r²SCAN gives BaLa2HfO6 [R3] a volume per atom of 17 Å³ per atom.

HSE06 gives 2-MnP4 [P-1] a longest center-to-vertex distance in the P coordination polyhedron of 2.326 Å.

PBEsol predicts that CrRh4 [I4/m] ([100] axis strained uniaxially by -0.5%) has a frequency of the lowest Γ-point optical mode (negative values denote imaginary frequencies) of 165.4 cm-1.

Experiment gives GaN (P63mc) a volume of 11.52 Å³/atom (diffraction). PET-OMat-S+D3(BJ) (machine-learned potential) predicts that rock-salt GaN has a volume per atom of 10 Å³ per atom.

HSE06 gives ordered Hg0.25Zn0.75Te0.25Se0.75 [Pm] a calculated min. direct gap of 1.307 eV.

PBEsol gives Hf2Nb2CN3 [Pmm2] (remark: without LO-TO splitting) an ω_max(Γ) of 637 cm-1.

CHGNet 0.3.0 (machine-learned potential) predicts that ordered Cu2HgSi0.5Ge0.5S4 [Pm] ([100] axis strained uniaxially by +0.5%) (remark: without LO-TO splitting) has an ω_max(Γ) of 351 cm-1.

WC gives Be2Cd3SSe4 [Imm2] a m_h* (harmonic average over directions) of 0.716 m0.